orthorhombic WMoN in Imma, no. 74, (110) surface, 5.9 Å thick film by DFT (PBEsol) → E_vac − EF 4.38 eV
trigonal MnCu₂ in P-3m1, no. 164, (0001) surface, 12.5 Å thick film by DFT (PBE) (remark: doubtful) → E_vac − EF 4.98 eV
face-centered cubic Pd, (110) surface, 9.6 Å thick film by DFT-LDA → E_vac − EF 5.30 eV; vs observed: work function 5.07 eV ((110) face, from a review of measurements)
orthorhombic WP₂ in Cmc2₁, no. 36, (010) surface, 22.2 Å thick film by DFT-LDA → E_vac − EF 5.12 eV
orthorhombic KCO₂ in Pbam, no. 55, (010) surface, 16.6 Å thick film by DFT (PBEsol) → E_vac − EF 3.94 eV
orthorhombic Ag₂Cd in Immm, no. 71, (100) surface, 9.1 Å thick film by vdW-DF-cx → E_vac − EF 4.22 eV
AuSn4, (001) film, about 10 Å thick, with In for the outermost Sn by DFT (PBE) → E_vac − EF 3.82 eV
AgAl in R-3m, (10-11) surface, 7.7 Å film by r2SCAN meta-GGA → E_vac − EF 4.07 eV
tetragonal YIr₂Si₂ in I4/mmm, no. 139, (100) surface, 10.0 Å thick film by DFT (PBE) → E_vac − EF 4.38 eV
hcp Ni in P6₃/mmc, no. 194, (0001) surface, 16.1 Å thick film by DFT-LDA → E_vac − EF 5.51 eV; vs observed: Ni (Fm-3m): work function 4.9 eV (photoelectric)
Ru, (10-10) film, thickness t ≈ 12 Å by r2SCAN meta-GGA → E_vac − EF 4.81 eV
TiSnSSe3 in Pm, sheet, 2 layers by DFT-LDA (remark: doubtful) → E_vac − EF 6.12 eV